DFT results

Compound & Symmetry & Case & Method & Remark & Result & measured \\
\hline
Hf₃InB & Pm3̄m & - & HSE06 hybrid DFT & - & bulk modulus 132 GPa & - \\
SnO₂ & Pbca & - & rigid-ion Morse (force field) & - & V/N 12.4 A^3/atom & SnO2 (P42/mnm): volume 11.91 Å³/atom (diffraction) \\
Ga2Al2BiSb3 & C2 & - & r²SCAN+rVV10 & - & direction-averaged hole mass m_h (harmonic mean) 0.101 mₑ; mixing energy relative to GaAlBi₂ and GaAlSb₂ in the I4̄2d structure 3.344 meV atom⁻¹ & - \\
W2RhCu & I4/mmm & - & DFT (PBEsol) & - & ρ_0λ averaged over transport directions 7.003 10⁻¹⁶ Ω m²; (ρλ)_ab 5.969 10⁻¹⁶ Ω m²; ρ_0 × λ (∥ c) 10.72 10⁻¹⁶ Ω m²; isotropic Poisson ratio (VRH) 0.372 & - \\
wurtzite CdS & P6₃mc & under biaxial strain of +3% in the (0001) plane & r2SCAN meta-GGA & - & strain along the (0001) plane normal -2.957 % & - \\
RbZnSb & P-6m2 & - & TASK & - & calculated E_g (direct) 1.432 eV & - \\
Ca₃AgGa₂ & P4/mmm & - & GAM & - & D(E) averaged from about 0.2 eV below to about 0.2 eV above E_F 0.533 states/eV per atom & - \\
CuPt-ordered GaP₀.₅As₀.₅ & - & - & DFT (PBEsol) & - & V/N 21.4 A^3/atom & - \\
PbSe2 & I4/mcm & +1.5% uniaxial strain along [100] & r2SCAN meta-GGA & - & V/N 27.3 A^3/atom & - \\
LaLuCu₂O₂Se₂ & P4mm & - & DFT (PBEsol) & doubtful & average high-frequency dielectric constant 8.598; static refractive index n(0) averaged over directions 2.932 & - \\
TaVNi₆ & Cmmm & +2% [100] uniaxial strain & r2SCAN meta-GGA & without LO-TO splitting & maximum zone-center phonon frequency (no LO-TO splitting) 280 cm^-1 & - \\
MnRh₂Al₃ & P4/mmm & under biaxial strain of +3% in the (110) plane & HSE06 hybrid DFT & doubtful: the cells may be in different spin or electronic states, so their differences needn't come from the stated change; without LO-TO splitting & maximum zone-center phonon frequency (no LO-TO splitting) 381 cm^-1 & - \\
ordered Ba₀.₅Sr₀.₅In₂O₄ & P3̄1m & - & DFT (PBEsol) & - & lowest optical phonon frequency at Γ (imaginary shown as negative) -153.5 cm^-1 & - \\
ordered Mg₀.₂₅Hg₀.₇₅Se₀.₂₅Te₀.₇₅ & R3m & under biaxial strain of -0.8% in the (0001) plane & HISS & - & calculated E_g (direct) 0.487 eV; total energy per atom referenced to zero strain 1.097 meV atom⁻¹; mean biaxial stress (tension positive) -0.676 GPa & - \\
YAgTe₂ & P2₁2₁2₁ & - & DFT (PBEsol) & - & average electron effective mass 0.57 mₑ & - \\
ordered ZnPbSe₀.₅S₁.₅ & Pm & - & r²SCAN+rVV10 & - & calculated band gap E_g 1.88 eV & - \\